Fe-Co-Pt-Ni compound Fe5Co3PtNi (P4mm) | r²SCAN | density of states N(E) averaged over approximately EF ± 0.2 eV 0.569 states/eV per atom | spin polarisation in the vicinity of the Fermi level -55.05 % | largest local magnetic moment (spin contribution) 3.070 μ_B
InCuBa2O3S (P4/nmm) | r²SCAN | E_form -2.08 eV/atom
Mn2B2Ge (Cmmm) | r²SCAN | density of states N(E) averaged over approximately EF ± 0.2 eV 0.570 states/eV per atom | spin polarisation in the vicinity of the Fermi level 8.72 % | largest local magnetic moment (spin contribution) 1.490 μ_B
C12H24N2Se2 (P-1) | GW (G₀W₀@HSE06) | calculated bandgap energy 4.29 eV
CaMg5Se6 (calcium magnesium selenide) (C2/m), ε_biax = +0.8% in the (100) plane | HSE | V/N 21.5 Å^3/atom
FeGaI6 (Cm) | r²SCAN | net magnetic moment μ 0.62 μB per atom
Li2RhGa (F-43m), +2.4% biaxial strain in the (001) plane | N12 | calculated bandgap energy 0.00 eV
K2MgH4 (potassium magnesium hydride) (I4/mmm) | GGA-PBEsol | c33 43.90 GPa | c44 14.87 GPa | isotropic Poisson ratio (VRH) 0.198 | longitudinal sound velocity vl (polycrystalline) 5.450 km/s | S-wave velocity of the polycrystalline material 3.345 km/s | Debye temperature from elastic constants 443.1 K
2H-SiC (P63mc), hexagonal wurtzite as starting point | RS-DDH | calculated smallest valence-to-conduction band gap at the same k-point 5.136 eV; vs experiment: SiC (cubic, F-43m): smallest direct gap = 6.0 eV (300 K)
Pb2SiO4 (Pnma), external pressure of 2.5 GPa | r²SCAN | V/N 14.6 Å^3/atom; vs experiment: Pb2SiO4 (C2) at ambient pressure: volume = 16.01 Å³/atom (diffraction)
Y-Pd-Hg compound Y3Pd2Hg4 (C2/m) | PET-OMAD-S (machine-learned potential) | E_form -0.65 eV/atom
Na2TaVS4 (sodium tantalum vanadium sulfide) (P-6) | r²SCAN | absorption edge at α = 10 μm⁻¹ 1.392 eV | reflectance (589 nm) 39.81 % | refractive index n (λ = 589 nm) 2.779 | refractive index n (λ = 193 nm) 2.155 | extinction coefficient k at 193 nm 1.606
Y5BSe4 (I4/m) | GGA-PBEsol | density of states N(E) averaged over approximately EF ± 0.2 eV 0.329 states/eV per atom | Voigt–Reuss–Hill shear modulus 52.71 GPa | Young's modulus (Voigt–Reuss–Hill average) 130.5 GPa | c11 171.9 GPa | c12 43.44 GPa | c13 24.13 GPa
Np-Ga compound NpGa3 (Pm-3m) | DFT-LDA | largest local magnetic moment (spin contribution) 3.362 μ_B; vs experiment: ordered moment = 1.56 μB (polycrystal, for Np, 237Np Mössbauer hyperfine field)
PdSBr (C2/m), +3% biaxial strain in the (001) plane, other dimensions held | rev-vdW-DF2 | calculated smallest valence-to-conduction band gap at the same k-point 0.875 eV
Pu-In compound PuIn3 (Pm-3m) | DFT-LDA (remark: not the ground state) | net magnetic moment μ 1.39 μB per atom
Ba2PbS3 (barium lead sulfide) (P-3m1), P3m1 ordered phase, 33% dissimilar pairs | HSE | V/N 30.7 Å^3/atom
CIN (Pmmn) | SevenNet-l3i5+D3(BJ) (machine-learned potential) (remark: doubtful: it relaxed to a cell whose proportions differ from the given one's by over 8%) | V/N 26.0 Å^3/atom
Nb-Ni-Co compound NbNiCo2 (P4/mmm) | PET-OMat-S (machine-learned potential) | Voigt–Reuss–Hill shear modulus 109.2 GPa | Young's modulus (Voigt–Reuss–Hill average) 278.1 GPa | c11 309.1 GPa | c12 143.3 GPa | c13 157.2 GPa | c33 304.7 GPa
SnGe3Se3Te (Pm) | rev-vdW-DF2 | frequency of the lowest Γ-point optical mode (negative values denote imaginary frequencies) 30.15 1/cm
TiNbGa2As2 (titanium niobium gallium arsenide) (P4mm) | HSE (remark: without LO-TO splitting) | highest Γ-point phonon frequency 276 1/cm
Mg2Ge2Se3Te3 (Cm), ε_biax = +2% in the (001) plane | r2SCAN+rVV10 (remark: doubtful: the cell's symmetry or starting geometry may have kept it from a lower structure) | V/N 26.4 Å^3/atom
Cd5Mg2STe6 (Cm), -1% axial strain in the [010] direction | HSE | calculated bandgap energy 1.73 eV
Fe11Si (Cmmm), no spin | AM05 | calculated bandgap energy 0.00 eV
Nb2Os (P-3m1) | r²SCAN | density of states N(E) averaged over approximately EF ± 0.2 eV 0.576 states/eV per atom | average vF 6.003 10⁵ m/s
BaSrZr2O6 (barium strontium zirconium oxide) (R3m) | rigid-ion Morse (force field) (remark: doubtful) | V/N 14.6 Å^3/atom
Sc4BAs2 (I4/mmm) | r²SCAN | density of states N(E) averaged over approximately EF ± 0.2 eV 0.598 states/eV per atom
PtIr3Rh4Mn4Si4 (P-43m) | DFT-LDA (remark: doubtful: it includes the strain energy of another functional's geometry) | E_form -0.35 eV/atom
ordered Zr0.5Ti0.5O2 (C2/m) | GGA-PBEsol | V/N 12.8 Å^3/atom
Rb2AgCoCl6 (P-3m1) | PET-OMat-S (machine-learned potential) | frequency of the lowest Γ-point optical mode (negative values denote imaginary frequencies) 28.15 1/cm
Mg2GeSiO6 (Cc) | DFT-LDA | electron band mass 0.43 m0
NaCl-type ZnPo | GAM | incompressibility 30 GPa